First-principles data

r2SCAN+U run on RbNa2UBr6 in R3 finished: volume per atom = 35 Å3/atom
DFT (r2SCAN) run on BaRuIn2Ga in P4/mmm, tetragonal finished: volume per atom = 26 Å3/atom
DFT (r2SCAN) run on Ir4Zn2SnGe in P4/mmm finished: volume per atom = 15 Å3/atom
r2SCAN+rVV10 run on RbY2AgSe4 in Cmcm finished: volume per atom = 27 Å3/atom
DFT (r2SCAN) run on La2Cu3Ga in Pmm2 finished: volume per atom = 21 Å3/atom
DFT (r2SCAN) run on Ba3U2P2O5 in I4/mmm, tetragonal finished: volume per atom = 21 Å3/atom
r2SCAN+rVV10 run on MgIn2Se4 in P-1, triclinic finished: volume per atom = 27 Å3/atom
DFT (r2SCAN) run on BaVS3 in Pnma, orthorhombic finished: volume per atom = 24 Å3/atom; vs observed: BaVS3 (P63/mmc): volume = 21.97 Å³/atom (diffraction)
DFT (r2SCAN) run on ScZn11Ga in C2/m, monoclinic finished: volume per atom = 15 Å3/atom
DFT (r2SCAN) run on Mg2PaN3 in Immm, orthorhombic finished: volume per atom = 12 Å3/atom
r2SCAN+rVV10 run on TlAg2IrCl6 in R-3, rhombohedral finished: volume per atom = 26 Å3/atom
r2SCAN+U+rVV10 run on Tl6MnI8 in P-31m, trigonal finished: volume per atom = 40 Å3/atom
r2SCAN+rVV10 run on Tl2CdCl4 in Pbam, orthorhombic finished: volume per atom = 28 Å3/atom
r2SCAN+U run on NH4MoO3(IO3) in Pna21 finished: volume per atom = 11 Å3/atom; vs observed: volume = 11.24 Å³/atom (296 K, diffraction)
DFT (r2SCAN) run on Mg4Rh in I4/m, tetragonal finished: volume per atom = 19 Å3/atom
DFT (r2SCAN) run on HfOsBe4 in F-43m, cubic finished: volume per atom = 11 Å3/atom
r2SCAN+rVV10 run on Cs4Y3ScTe8 in R-3m finished: volume per atom = 38 Å3/atom
DFT (r2SCAN) run on half-Heusler TiIrSb in F-43m finished: volume per atom = 19 Å3/atom
DFT (r2SCAN) run on TiSiSe in P4/nmm, tetragonal finished: volume per atom = 18 Å3/atom
r2SCAN+U run on CaMnO3 in Imma, orthorhombic finished: volume per atom = 10 Å3/atom
DFT (r2SCAN) run on Na5V2N5 in C2/m, monoclinic finished: volume per atom = 12 Å3/atom
r2SCAN+U run on ThU8O18 in P-1, triclinic finished: volume per atom = 14 Å3/atom
DFT (r2SCAN) run on V4CrFe in P4/mmm finished: volume per atom = 13 Å3/atom
r2SCAN+U run on K2Sr2NpO6 in C2/m, monoclinic finished: volume per atom = 19 Å3/atom